With r2SCAN-L, we obtain for Li3VO4 (I-42m) a calculated bandgap of 4.03 eV. Experimentally, Li3VO4 (Pmn21) has an optical gap of 3.87 eV (single crystal, UV-visible transmission edge). With v2-sregTM, we obtain for ZrPt3S8 (P-3m1) a calculated bandgap of 0.29 eV. With LDA, we obtain for C3H5NSe2 (P-1) (on the lattice of C3H5NS2) a calculated bandgap of 1.92 eV. With vdW-DF3-opt2, we obtain for C16H12O2Se9 (P-1) a calculated bandgap of 1.06 eV.